HSEsol predicts that AuCu3-type YPt<sub>3</sub> has a lattice parameter along the a axis of 4.049 Å. Experimentally, it has a = 4.069 Å (X-ray diffraction).
DFT (PBE) gives Rb(H<sub>2</sub>SeO<sub>3</sub>)(HSeO<sub>3</sub>) (P2<sub>1</sub>2<sub>1</sub>2<sub>1</sub>) a lattice parameter along the a axis of 6.092 Å, a b of 6.568 Å and a cell parameter along the c axis of 18.302 Å. Experiment gives it a = 5.899, b = 6.243, c = 17.909 Å (diffraction, on the paper's own axes).
DFT (r2SCAN) predicts that antimony sesquioxide (Fd-3m) has a lattice parameter along the a axis of 11.303 Å. When it is measured, a = 11.14 Å (senarmontite).
revPBE predicts that layered perovskite neodymium dititanate has a lattice parameter along the a axis of 7.713 Å, a b of 5.571 Å, a cell parameter along the c axis of 13.481 Å and a crystallographic angle β of 98.34 degrees. Experiment gives it a = 7.67, b = 5.46, c = 12.99 Å (on the paper's own axes).
vdW-DF3-opt2 predicts that TbN (Fm-3m) has a lattice parameter along the a axis of 4.911 Å. As measured, it has a = 4.933 Å (NaCl type).
PBE+D3 gives cubic trisilver phosphate a lattice parameter along the a axis of 6.034 Å. As measured, it has a = 6.01 Å (H2_1, diffraction).
r²SCAN+rVV10 predicts that Co<sub>3</sub>Al<sub>2</sub>Si<sub>3</sub>O<sub>12</sub> (Ia-3d) has a lattice parameter along the a axis of 11.408 Å. As measured, it has a = 11.46 Å (diffraction).
r²SCAN+rVV10 gives inverse spinel CuFe2O4 (Imma) a lattice parameter along the a axis of 5.759 Å, a b of 5.734 Å and a cell parameter along the c axis of 8.790 Å.
HSEsol predicts that δ-yttrium(II) hydride has a lattice parameter along the a axis of 5.153 Å. Experimentally, it has a = 5.199 Å (fluorite type).
MS2 predicts that magnesium dibromide (P-3m1) has a lattice parameter along the a axis of 3.836 Å and a cell parameter along the c axis of 6.700 Å. When it is measured, a = 3.818, c = 6.202 Å (hexagonal).
DFT (PBE) predicts that tolbachite (copper dichloride) (C2/m) has a lattice parameter along the a axis of 7.898 Å, a b of 3.300 Å, a cell parameter along the c axis of 7.907 Å and a crystallographic angle β of 124.54 degrees. Measurements on CuCl2 (C2/m) find a = 6.799, b = 3.294, c = 6.772 Å (monoclinic layered, 2.55 K, neutron powder diffraction, on the paper's own axes).
HSE06+D3 gives full-Heusler Ru<sub>2</sub>HfSn a lattice parameter along the a axis of 6.308 Å.